Q: What does MACE-MPA-0 (machine-learned potential) give for Sc2AlN3 (space group I4/mmm, tetragonal)?
A: The volume is 11 Å³/atom.

Q: What does DFT-r2SCAN give for GaAl2P3 (space group I-4m2, tetragonal) (+1.2% uniaxial strain along [001])?
A: The volume is 20 Å³/atom.

Task: estimate the DFT-PBEsol result for LaTeSe2O (space group P4/nmm, tetragonal).
Answer: volume 23 Å³/atom

Q: What does MS1 give for MgBePb2P4 (space group I-4, tetragonal)?
A: The volume is 24 Å³/atom.

Q: What does DFT (LDA) give for BiSeI (space group P21/m)?
A: The volume is 34 Å³/atom.
Experiment gives BiSeI (Pnma) a volume of 32.34 Å³/atom (293 K, diffraction).

Q: What does PBEsol+U give for CuGaSSe (space group I212121, orthorhombic)?
A: The volume is 20 Å³/atom.

Task: estimate the LC-ωPBE result for ordered In0.4Al0.6As0.8Sb0.2 (space group Cm, monoclinic).
Answer: volume 25 Å³/atom

Task: estimate the BLYP result for LaCuSb2 (space group P4/nmm).
Answer: volume 27 Å³/atom

Q: What does PET-MAD-S 1.6 (machine-learned potential) give for ordered K0.2Na0.8Br (space group R-3m, rhombohedral)?
A: The volume is 28 Å³/atom.

Q: What does MACE-MPA-0 (machine-learned potential) give for Ta6WPt (space group I4/mmm, tetragonal)?
A: The volume is 17 Å³/atom.

Task: estimate the vdW-DF-cx result for Hf2CN4 (space group P-3m1, trigonal).
Answer: volume 12 Å³/atom

Task: estimate the PET-OMat-S (machine-learned potential) result for CaAgAl4Ge2 (space group R-3m, rhombohedral).
Answer: volume 21 Å³/atom

Task: estimate the DFT (LDA) result for AgScZr2 (space group P4mm, tetragonal).
Answer: volume 20 Å³/atom

Task: estimate the DFT-r2SCAN result for DyIrSi3 (space group I4mm, tetragonal).
Answer: volume 17 Å³/atom

Q: What does MS-PBEl give for ordered Ge0.25Sn0.75Te0.75Se0.25 (space group Amm2, orthorhombic)?
A: The volume is 30 Å³/atom.

Task: estimate the AFQMC result for B3 aluminium antimonide.
Answer: volume 29 Å³/atom
When it is measured, the volume is 28.86 Å³/atom (diffraction).